| formula | space group | system | theory | remark | result | measured |
|---|---|---|---|---|---|---|
| K2TaNbO6 | P4/mmm | neutral Li interstitial, 30-atom cell | PBE | - | calculated largest E_g near the Fermi energy 1.744 eV; calculated energy of the lowest unoccupied state relative to the highest occupied state 0.000 eV | undoped KTa0.5Nb0.5O3 (alloy): band gap 3.6 eV |
| rhombohedral SnCaRb₂Cl₆ | No. 146 | - | PBE | - | calculated largest E_g near the Fermi energy 3.642 eV; calculated energy of the lowest unoccupied state relative to the highest occupied state 3.642 eV | - |
| MgO (magnesium monoxide) | - | P-on-O substitution, substitution level 1/16 | HSEsol | - | calculated largest E_g near the Fermi energy 3.889 eV; calculated energy of the lowest unoccupied state relative to the highest occupied state 0.000 eV; total magnetic moment per cell 1 Bohr magnetons; maximum local spin moment 0.326 Bohr magnetons | undoped MgO (Fm-3m): band gap 7.8 eV (direct) |
| orthorhombic AlGa₂N₃ | No. 44 | neutral Al vacancy, 30 atoms per supercell | optB86b-vdW | - | calculated largest E_g near the Fermi energy 1.695 eV; calculated energy of the lowest unoccupied state relative to the highest occupied state 0.426 eV | AlGa2N3 (alloy, P63mc): band gap 4.09 eV (film, photoluminescence peak) |
| monoclinic GeSi₅N₈ | No. 6 | - | HSE06 | - | calculated largest E_g near the Fermi energy 5.641 eV; calculated energy of the lowest unoccupied state relative to the highest occupied state 5.641 eV | - |
| LuScTi2O7 | C2 | V substituting for Ti, 25% V | HSE06 | doubtful | calculated largest E_g near the Fermi energy 2.840 eV | - |
| ScAlTa2O8 | Imm2 | N substituting for O (site 1 of 4), 1 in 24 | RPBE | - | calculated largest E_g near the Fermi energy 1.908 eV; calculated energy of the lowest unoccupied state relative to the highest occupied state 0.613 eV | - |
| trigonal Zn₃CdMg₂S₆ | No. 156 | neutral Zn vacancy (site 3 of 3), 36 atoms per supercell | LDA | - | calculated largest E_g near the Fermi energy 1.823 eV; calculated energy of the lowest unoccupied state relative to the highest occupied state 0.000 eV | - |
| rhombohedral SrCaF₄ | No. 166 | Lu-on-Ca substitution, substitution level 1/4 | PBEsol | - | calculated largest E_g near the Fermi energy 6.158 eV; calculated energy of the lowest unoccupied state relative to the highest occupied state 0.000 eV | - |
| W2Mo2S5Se3 | P3m1 | neutral S vacancy (site 5 of 5), 36-atom cell | PBE | - | calculated largest E_g near the Fermi energy 0.457 eV; calculated energy of the lowest unoccupied state relative to the highest occupied state 0.457 eV | - |
| Sb₂SeTe₂ | - | two-dimensional structure | PBE+D3(BJ) | - | calculated largest E_g near the Fermi energy 0.708 eV; calculated energy of the lowest unoccupied state relative to the highest occupied state 0.708 eV | - |
| monoclinic Ga₂AlAs₃ | No. 8 | neutral Ga on the Al site, 36 atoms per supercell | HSE06@PBE | - | calculated largest E_g near the Fermi energy 1.587 eV; calculated energy of the lowest unoccupied state relative to the highest occupied state 1.587 eV | - |
| trigonal Mg₂SrN₂ | No. 164 | S-on-N substitution, substitution level 1/12 | PBE | - | calculated largest E_g near the Fermi energy 1.600 eV; calculated energy of the lowest unoccupied state relative to the highest occupied state 0.000 eV | - |
| monoclinic KReO₄ (potassium tetraoxorhenate(VII)) | No. 15 | neutral H interstitial, 24 atoms per supercell | PBE0@PBE | - | calculated largest E_g near the Fermi energy 3.100 eV; calculated energy of the lowest unoccupied state relative to the highest occupied state 2.819 eV; total magnetic moment per cell 1 Bohr magnetons; maximum local spin moment 0.578 Bohr magnetons | - |
| hexagonal MoWSe₄ | No. 187 | neutral Se vacancy (next to 3 Mo), biaxial ε_∥ = -1.2% on (0001), 24 atoms/cell | HSE03 | - | calculated largest E_g near the Fermi energy 0.550 eV; calculated energy of the lowest unoccupied state relative to the highest occupied state 0.550 eV | Mo0.5W0.5Se2 (monolayer, P63/mmc): optical gap 1.63 eV (monolayer, 12 K, photoluminescence) |
| monoclinic Zn₄S₂SeTe | No. 6 | - | PBE | - | calculated largest E_g near the Fermi energy 0.850 eV; calculated energy of the lowest unoccupied state relative to the highest occupied state 0.850 eV | - |
| rhombohedral InYSc₂O₆ | No. 146 | - | LDA | - | calculated largest E_g near the Fermi energy 3.838 eV; calculated energy of the lowest unoccupied state relative to the highest occupied state 3.838 eV | - |
| tetragonal SnCoNb | No. 119 | Pt-on-Co substitution, (001)-oriented, in-plane biaxial strain of -1.5%, 1 of 8 sites doped | PBEsol | doubtful | calculated largest E_g near the Fermi energy 0.788 eV | - |
| trigonal W₂Se₃Te | No. 156 | neutral Se vacancy (site 2 of 3), 24 atoms per supercell | HSE06@PBE | - | calculated largest E_g near the Fermi energy 0.989 eV; calculated energy of the lowest unoccupied state relative to the highest occupied state 0.989 eV | - |
| CdZnS2 | P3m1 | - | HSEsol | - | calculated largest E_g near the Fermi energy 2.426 eV; calculated energy of the lowest unoccupied state relative to the highest occupied state 2.426 eV | - |
| trigonal ZnMgO₂ | No. 156 | F-on-O substitution (next to 3 Mg and 1 Zn), substitution level 1/18 | WC | - | calculated largest E_g near the Fermi energy 1.547 eV; calculated energy of the lowest unoccupied state relative to the highest occupied state 0.000 eV | Mg0.5Zn0.5O (alloy): band gap 4.5 eV (film) |
| 2H-stannic sulfide | - | N-on-S substitution, (0001)-oriented, in-plane biaxial strain of +1.6%, 1 of 18 sites doped | HSE06@PBE | doubtful | calculated largest E_g near the Fermi energy 1.262 eV | SnS2 (P-3m1): band gap 2.2 eV (n-type) |
| WSSe | - | two-dimensional structure | PBEsol | - | calculated largest E_g near the Fermi energy 1.826 eV; calculated energy of the lowest unoccupied state relative to the highest occupied state 1.826 eV | - |
| monoclinic Ga₃In₂PAs₄ | No. 8 | Sn-on-Ga substitution (site 2 of 3), substitution level 1/9 | r2SCAN+rVV10 | - | calculated largest E_g near the Fermi energy 0.229 eV; calculated energy of the lowest unoccupied state relative to the highest occupied state 0.000 eV | - |